DFT results

[PBE] TiOCl in Pmmn: unit cell dimension a = 3.256 angstrom, unit-cell edge length b = 4.023 angstrom, c lattice constant = 8.614 angstrom [observed: a = 3.786, c = 8.045 Å (orthorhombic undistorted, diffraction, on the paper's own axes)]
[PBEsol] rhombohedral Sb2Te3 (remark: without LO-TO splitting): ω_max(Γ) = 165 cm⁻¹ [observed: highest zone-centre phonon = 165 cm⁻¹ (rhombohedral, Raman spectroscopy)]
[evGW0] Zn2Mo3O8 in P63mc, on the r2SCAN+U structure: calculated bandgap = 3.09 eV [observed: band gap = 1.75 eV (polar hexagonal A2Mo3O8 (kamiokite type), single crystal, optical transmittance)]
[BLYP] ferruccite (NaBF4) in Cmcm: unit cell dimension a = 6.997 angstrom, unit-cell edge length b = 6.431 angstrom, c lattice constant = 6.961 angstrom [observed: a = 6.842, b = 6.272, c = 6.795 Å (293 K, synchrotron powder XRD, on the paper's own axes)]
[revPBE] BaCoF4 in Cmc21: static dielectric constant κ = 14.8
[RPBE] full-Heusler Pd2HfIn: mean atomic volume = 18.4 Å³/atom
[PBE0] LaPdBi in F-43m: heat of formation = -1.26 eV atom⁻¹
[rVV10] TlAsS2 in P21/c: heat of formation = -0.30 eV atom⁻¹
[RPBE] YbPO4 in I41/amd: heat of formation = -2.51 eV atom⁻¹ [observed: formation enthalpy = -1937 kJ/mol, or -3.346 eV/atom (powder, 298 K, oxide-melt drop solution calorimetry)]
[HSEsol] α-Fe2O3 in R-3c: mean atomic volume = 9.8 Å³/atom [observed: volume = 10.09 Å³/atom (diffraction)]
[r2SCAN] gamma-TiAl in P4/mmm: shear modulus (isotropic average) = 76.3 GPa, isotropic modulus of elasticity E = 187 GPa, isotropic Poisson's ratio = 0.228, elastic stiffness c11 = 207 GPa, elastic stiffness c12 = 62.7 GPa, elastic stiffness c13 = 81.4 GPa [observed: TiAl (γ, P4/mmm): shear modulus = 70.1 GPa, Young's modulus = 170 GPa (approximate value), Poisson's ratio = 0.238]
[revPBE] CsSnI3 in Pnma (remark: it relaxed far from the starting structure): mean atomic volume = 51.6 Å³/atom [observed: volume = 43.59 Å³/atom (300 K, diffraction)]
[G0W0 from PBE] cotunnite-type PbBr2 in Pnma, on the r2SCAN+rVV10 structure: calculated bandgap = 4.44 eV [observed: band gap = 4.1 eV (8 K, two-photon excitation spectroscopy)]
[revPBE] SrGeO3 in Pm-3m: B_0 = 146 GPa [observed: bulk modulus = 194 GPa (powder X-ray diffraction in a diamond anvil cell)]
[LDA] delafossite CuCrO2: shear modulus (isotropic average) = 48.3 GPa, isotropic modulus of elasticity E = 132 GPa, isotropic Poisson's ratio = 0.363, elastic stiffness c11 = 165 GPa, elastic stiffness c12 = 86.6 GPa, elastic stiffness c13 = 184 GPa [observed: C11 = 242 GPa (experimental value quoted from Aktas et al.)]
[vdW-DF2] EuMnO3 in Pnma: spin moment of europium = 6.28 Bohr magnetons, spin moment of manganese = 2.87 Bohr magnetons